r²SCAN run on monoclinic SrCaP2O7 (space group C2) finished: static dielectric constant = 7.8
r2SCAN+D4 run on monoclinic PtHf2N2Br4 (space group C2/m) finished: E_form = -1.37 eV per atom
r2SCAN+rVV10 run on hexagonal ZrBeB (space group P-6m2) finished: E_form = -0.64 eV per atom
HSE06 run on MoRe2Se4 (space group P-1) finished: calculated E_g = 1.71 eV
r2SCAN+rVV10 run on LiCa2CuSb4 (space group Pm) finished: magnetic moment per atom = 0.00 Bohr magnetons per atom
r²SCAN run on hexagonal Li2RuSi3 (space group P63/mmc) finished: magnetic moment per atom = 0.00 Bohr magnetons per atom
r²SCAN run on Li2IrGa (space group F-43m) finished: mean atomic volume = 13.1 Å^3/atom; vs experiment: Li2IrGa (Fm-3m): volume 13.77 Å³/atom (diffraction)
r2SCAN+U run on trirutile-type Li2MoF6 (space group P42/mnm) (remark: the magnetic order is undecided) finished: maximum local moment m_max = 1.11 μ_B, saturation magnetization = 0.23 T, energy change from FM to the most stable non-FM ordering = 0.0 meV per magnetic atom
vdW-DF3-opt2 run on trigonal Cs4Ag3Cl3 (space group P321), spin-unpolarized finished: mean atomic volume = 37.6 Å^3/atom
r²SCAN run on PtGe (space group P63/mmc) finished: fraction of incident solar radiation absorbed by a flat surface = 33 %, negative of the ratio of the real to the imaginary part of the permittivity at 800 nm = 0.34, reflectance (800 nm) = 64 %, visible light transmittance of a film 10 nm thick = 28 %, polarization-dependent reflectance difference (800 nm) = 6 points, ratio of the second-largest to the largest principal plasma energy = 1
r²SCAN run on orthorhombic LiCa2AgAs2 (space group Pmc21) finished: E_form = -1.07 eV per atom
r2SCAN+rVV10 run on orthorhombic LiSrBi2Br (space group Cmcm) finished: mean atomic volume = 29.8 Å^3/atom
Boltzmann equation in PET-MAD (on a structure that the potential relaxed and DFT didn't) run on Ti2Ru3As2 (space group R3m), temperature: 300 finished: directionally averaged lattice contribution to the thermal conductivity at room temperature (MLFF + BTE) = 9.60 W m-1 K-1, κ_L along the highest-κ_L direction (BTE, MLIP, 300 K) = 10.40 W m-1 K-1, Boltzmann-transport lattice thermal conductivity κ_l along the poorest-conducting direction at room temperature from a machine-learned force field = 8.00 W m-1 K-1, max-to-min anisotropy ratio of the phonon thermal conductivity at room temperature from BTE calculations with a machine-learned force field = 1.30, κ_L,avg (300 K, isotopically pure, BTE, MLIP) = 10.10 W m-1 K-1, mean relative phonon linewidth at room temperature (BTE, machine-learning potential) = 0.6 %
r2SCAN, static, by perturbation theory run on trigonal K3Nb3O6(BO3)2 (space group P31m) finished: static powder d_eff = 8.88 pm/V, maximum static SHG coefficient for parallel polarizations = 16.77 pm/V
HSE06 run on monoclinic Nb2O3Br4 (space group C2) finished: calculated lowest direct bandgap = 2.89 eV
r2SCAN+rVV10 run on orthorhombic CsHgP (space group Cmcm) finished: magnetic moment per atom = 0.00 Bohr magnetons per atom